DFT results

At the rSCAN level, Ba2PtCu (#160) (remark: doubtful: it includes the strain energy of another functional's geometry) shows a ΔE_f of -0.5 eV per atom. According to LAK, Cu2ZnSiSTe3 (#8) (remark: doubtful: it includes the strain energy of another functional's geometry) has a ΔE_f of -0.3 eV per atom. According to GGA-PBEsol, AgLiHgSiS4 (I-4) has an elastic stiffness c13 of 43.30 GPa, an elastic stiffness c33 of 65.95 GPa, an elastic stiffness c44 of 20.90 GPa, a Poisson's ratio (Voigt–Reuss–Hill average) of 0.345, a longitudinal wave speed c_L in a polycrystal of 4.096 km/s and a S-wave velocity of the polycrystalline material of 1.993 km/s. At the PBEsol+U level, LaFeF6 (#225) (-1.6% equibiaxial strain in (110)) shows a maximum atom-resolved spin moment of 4.525 Bohr magnetons. According to MACE-MPA-0 (machine-learned potential), ordered Mg0.5Hg0.5Te (#12) has a bulk elastic modulus of 25 GPa. At the optB88-vdW level, Sc2Zr2FeRuCo2 (#107) shows a V/N of 16 Å³ per atom. At the HSE06 hybrid DFT level, MgTa2O6 (Imm2) shows a calculated band-gap energy of 4.5 eV. Measurements on MgTa2O6 (P42/mnm) find a band gap of 4.28 eV (absorption edge in optical transmission). At the HSE06 hybrid DFT level, SrCaZnTe3 (#63) shows a calculated band-gap energy of 2.3 eV. At the HISS level, Li2HgSiTe4 (#121) shows a calculated minimum direct band gap of 1.952 eV. At the GGA-PBEsol level, cinnabar-type CdTe (P3121) (+0.5% uniaxial strain along [1-100]) (remark: without LO-TO splitting) shows a highest phonon wavenumber at q = 0 (without LO–TO splitting) of 170 cm^-1. In experiments on unstrained CdTe (F-43m), the highest zone-centre phonon is 141 cm⁻¹ (Raman scattering). According to MACE-MPA-0 (machine-learned potential), Cd2ScBiO6 (#146) has a V/N of 13 Å³ per atom. At the optB86b-vdW level, SnMoS2Se2 (P-6m2) (remark: without LO-TO splitting) shows a highest phonon wavenumber at q = 0 (without LO–TO splitting) of 362 cm^-1. According to GGA-PBEsol, SrAuPtSi2 (I-4m2) (remark: without LO-TO splitting) has a highest phonon wavenumber at q = 0 (without LO–TO splitting) of 354 cm^-1. At the r2SCAN+SOC level, InSnF5 (#71) (+0.75% equibiaxial strain in (001)) shows an energy difference ΔE with respect to the unstrained lattice of 0.709 meV/atom and an average in-plane normal stress (+ tensile, − compressive) of 0.722 GPa. According to GGA-PBEsol, Ba2AgAs (#166) (remark: doubtful: two programs disagree under PBEsol) has a hole effective mass (harmonic mean over directions) of 1.371 m₀. According to PET-OMat-S+D3(BJ) (machine-learned potential), Sn3S2Se4 (#8) (+1.5% equibiaxial strain in (001)) (remark: without LO-TO splitting) has a highest phonon wavenumber at q = 0 (without LO–TO splitting) of 290 cm^-1.